DFT results

| formula | symmetry | functional | volume [Å³/atom] | experimental value |
|---|---|---|---|---|
| YCCl | C2/m, monoclinic | r2SCAN+rVV10 | 20 | - |
| protactinium cobalt antimonide Pa3Co3Sb4 | I-43d, cubic | r2SCAN+rVV10 | 20 | - |
| CsAlGeS4 | I-4, tetragonal | r2SCAN+rVV10 | 28 | - |
| CsAu2F7 | P1 | r2SCAN meta-GGA | 19 | - |
| K3BaMgPt | P4/nmm | r2SCAN meta-GGA | 51 | - |
| potassium tantalum arsenide K7TaAs4 | Pmn21, orthorhombic | r2SCAN+rVV10 | 32 | volume = 32.23 Å³/atom (diffraction) |
| Ca2SnGeO6 | Fm-3m, cubic | r2SCAN meta-GGA | 12 | - |
| CaZn2AsP | Pnma, orthorhombic | r2SCAN meta-GGA | 20 | - |
| rhombohedral bismuth selenide | R-3m, rhombohedral | rev-vdW-DF2 | 29 | volume = 28.38 Å³/atom (diffraction) |
| Pb2(C2O4)Cl2 | C2/m, monoclinic | r2SCAN meta-GGA | 17 | - |
| Zr7Ir3 | P4/mbm | r2SCAN meta-GGA | 21 | - |
| Cs2Au3Hg | Pmma | r2SCAN+rVV10 | 30 | - |